Simulation summary

We ran DFT-r2SCAN on SrCuMn2F8 (space group Cmmm) (remark: doubtful) and found that its largest spin moment on one atom is 4.539 μB. When Co1 O6 Pb2 Te1 (space group R-3, #148) (uniaxially strained by +3.6% along [0001]) is calculated with PBEsol+SOC, the largest spin moment on one atom is 2.573 μB and the largest orbital moment on one atom, in size is 0.205 μB. In the lab, unstrained Co1 O6 Pb2 Te1 (monoclinic ordered double perovskite, P21/c) shows an ordered moment of 2.43 μB (for Co, 5 K, neutron powder diffraction). We ran PBEsol+U on Cl1 Eu2 H3 (space group P-3m1, #164) and found that its largest spin moment on one atom is 6.726 μB. When Hf1 Te6 V1 Zr1 (space group Cm, #8) (ferromagnetic (110) sheets with alternating magnetization) is calculated with HSE06+D3(BJ), the largest spin moment on one atom is 2.026 μB. We ran DFT-PBEsol on Mn1 Ni1 O7 V2 (space group C2, #5) (uniaxially strained by -1.5% along [001]) (remark: not the ground state) and found that its largest spin moment on one atom is 3.834 μB, its energy relative to the unstrained cell is 0.910 meV/atom and its uniaxial stress, positive in tension is -1.648 GPa. We ran DFT-r2SCAN on F6 Mo1 Pb1 (space group P312, #149) (uniaxially strained by +3% along [0001]) and found that its largest spin moment on one atom is 1.716 μB, its energy relative to the unstrained cell is 1.652 meV/atom and its uniaxial stress, positive in tension is 0.938 GPa. When TlCrF6 (space group R-3) (+0.75% biaxial strain in the (0001) plane) is calculated with SOGGA11-X, the largest spin moment on one atom is 2.862 μB. When UPt (space group Cmcm) (+1.2% biaxial strain in the (001) plane) is calculated with WC (remark: doubtful: a label or description may not fit the structure that was computed), the largest spin moment on one atom is 0.824 μB.